LuHfTaO₃ (#174) (temperature: 300) was studied in HSE, where its c-axis lattice thermal conductivity at 300 K from the Boltzmann transport equation with HSE06 equals 23.57 W m-1 K-1. LaCd₂ZnP₃ (#63) (temperature: 300) was studied in HSE, where its c-axis lattice thermal conductivity at 300 K from the Boltzmann transport equation with HSE06 equals 1.56 W m-1 K-1. ordered Ga₀.₂₅Al₀.₇₅N (#160) (temperature: 300, grain: 20) was studied in HSE, where its c-axis lattice thermal conductivity at 300 K from the Boltzmann transport equation with HSE06 equals 75.22 W m-1 K-1. Within HSE, CdInPS (#160) (temperature: 300) is found to have a c-axis lattice thermal conductivity at 300 K from the Boltzmann transport equation with HSE06 of 19.76 W m-1 K-1. LiNbO₂ (lithium niobite) (#160) (temperature: 300) was studied in HSE, where its c-axis lattice thermal conductivity at 300 K from the Boltzmann transport equation with HSE06 equals 5.63 W m-1 K-1. Pb3As4O9 (R3m) (temperature: 300) was studied in HSE, where its c-axis lattice thermal conductivity at 300 K from the Boltzmann transport equation with HSE06 equals 0.97 W m-1 K-1. Within HSE, double perovskite tricalcium tungstate (temperature: 300) is found to have a c-axis lattice thermal conductivity at 300 K from the Boltzmann transport equation with HSE06 of 2.48 W m-1 K-1. Within HSE, AlWO₄ (#12) (temperature: 300) is found to have a c-axis lattice thermal conductivity at 300 K from the Boltzmann transport equation with HSE06 of 25.89 W m-1 K-1. Within HSE, ordered Cs₀.₅Rb₀.₅Bi (#14) (temperature: 300) is found to have a c-axis lattice thermal conductivity at 300 K from the Boltzmann transport equation with HSE06 of 0.22 W m-1 K-1. Within HSE, Y₃TaO₇ (#20) (temperature: 300) is found to have a c-axis lattice thermal conductivity at 300 K from the Boltzmann transport equation with HSE06 of 4.01 W m-1 K-1. Within HSE, ScAlO₃ (scandium orthoaluminate) (#160) (temperature: 300) is found to have a c-axis lattice thermal conductivity at 300 K from the Boltzmann transport equation with HSE06 of 19.12 W m-1 K-1. Be₃MoN₄ (#215) (temperature: 300) was studied in HSE, where its c-axis lattice thermal conductivity at 300 K from the Boltzmann transport equation with HSE06 equals 56.96 W m-1 K-1 and its increase in lattice thermal conductivity on isotopic purification at 300 K (HSE06) equals 9.0 %. MgSiF₆ (magnesium silicofluoride) (#149) (temperature: 300) was studied in HSE, where its c-axis lattice thermal conductivity at 300 K from the Boltzmann transport equation with HSE06 equals 10.78 W m-1 K-1. Na₄Tl₄Al₆Si₆O₂₄BrF (#195) (temperature: 300) was studied in HSE, where its c-axis lattice thermal conductivity at 300 K from the Boltzmann transport equation with HSE06 equals 1.18 W m-1 K-1. Within HSE06+D3, YOBr (yttrium oxide bromide) (#129) (temperature: 300) is found to have a c-axis lattice thermal conductivity at 300 K from the Boltzmann transport equation with HSE06 of 1.43 W m-1 K-1. rock-salt MgS (Fm-3m) (temperature: 300) was studied in HSE, where its c-axis lattice thermal conductivity at 300 K from the Boltzmann transport equation with HSE06 equals 15.76 W m-1 K-1. Within HSE, ordered CdSe₀.₅S₀.₅ (#115) (temperature: 300, grain: 1000) is found to have a c-axis lattice thermal conductivity at 300 K from the Boltzmann transport equation with HSE06 of 11.62 W m-1 K-1. K2InHf2O2N3 (R-3m) (temperature: 300) was studied in HSE, where its c-axis lattice thermal conductivity at 300 K from the Boltzmann transport equation with HSE06 equals 2.65 W m-1 K-1. Within HSE, ZnSb2O6 (P42/mnm) (temperature: 300) is found to have a c-axis lattice thermal conductivity at 300 K from the Boltzmann transport equation with HSE06 of 20.06 W m-1 K-1. Within HSE, SnS₂ (tin(IV) sulfide) (#227) (temperature: 300) is found to have a c-axis lattice thermal conductivity at 300 K from the Boltzmann transport equation with HSE06 of 6.41 W m-1 K-1 and an increase in lattice thermal conductivity on isotopic purification at 300 K (HSE06) of 1.8 %. In experiments on SnS2 (P-3m1), the thermal conductivity is 3.45 W/(m K) (nanostructure, 16 nm, in the basal plane, 295 K, microfabricated thermoelectric measurement platform). Within HSE, HoCuO3 (Pnma) (temperature: 300) is found to have a c-axis lattice thermal conductivity at 300 K from the Boltzmann transport equation with HSE06 of 6.81 W m-1 K-1. Within HSE, CsTlCu₂O₂ (#44) (temperature: 300) is found to have a c-axis lattice thermal conductivity at 300 K from the Boltzmann transport equation with HSE06 of 0.44 W m-1 K-1. Within HSE, Mg₂BN₂Cl (#194) (temperature: 300) is found to have a c-axis lattice thermal conductivity at 300 K from the Boltzmann transport equation with HSE06 of 5.29 W m-1 K-1. wurtzite GeSi (P63mc) (temperature: 300) was studied in HSE, where its c-axis lattice thermal conductivity at 300 K from the Boltzmann transport equation with HSE06 equals 101.52 W m-1 K-1 and its increase in lattice thermal conductivity on isotopic purification at 300 K (HSE06) equals 40.4 %. ScIr(BO3)2 (R-3) (temperature: 300) was studied in HSE, where its c-axis lattice thermal conductivity at 300 K from the Boltzmann transport equation with HSE06 equals 18.63 W m-1 K-1. Ba₂AlTaO₆ (barium aluminum tantalate) (#225) (temperature: 300) was studied in HSE, where its c-axis lattice thermal conductivity at 300 K from the Boltzmann transport equation with HSE06 equals 8.16 W m-1 K-1. Within HSE, BaLaGaO₄ (#19) (temperature: 300) is found to have a c-axis lattice thermal conductivity at 300 K from the Boltzmann transport equation with HSE06 of 1.80 W m-1 K-1. TlCu₃O₂ (#12) (temperature: 300) was studied in HSE, where its c-axis lattice thermal conductivity at 300 K from the Boltzmann transport equation with HSE06 equals 0.30 W m-1 K-1. Within HSE, ordered Sn₀.₅Ge₀.₅O₂ (#65) (temperature: 300) is found to have a c-axis lattice thermal conductivity at 300 K from the Boltzmann transport equation with HSE06 of 40.57 W m-1 K-1. ordered Sn₀.₅Ge₀.₁₂₅Si₀.₃₇₅ (#215) (temperature: 300) was studied in HSE, where its c-axis lattice thermal conductivity at 300 K from the Boltzmann transport equation with HSE06 equals 69.32 W m-1 K-1. Within HSE, KMgBO₃ (#198) (temperature: 300) is found to have a c-axis lattice thermal conductivity at 300 K from the Boltzmann transport equation with HSE06 of 2.24 W m-1 K-1. CuAlSi₂As₄ (#7) (temperature: 300) was studied in HSE, where its c-axis lattice thermal conductivity at 300 K from the Boltzmann transport equation with HSE06 equals 22.85 W m-1 K-1.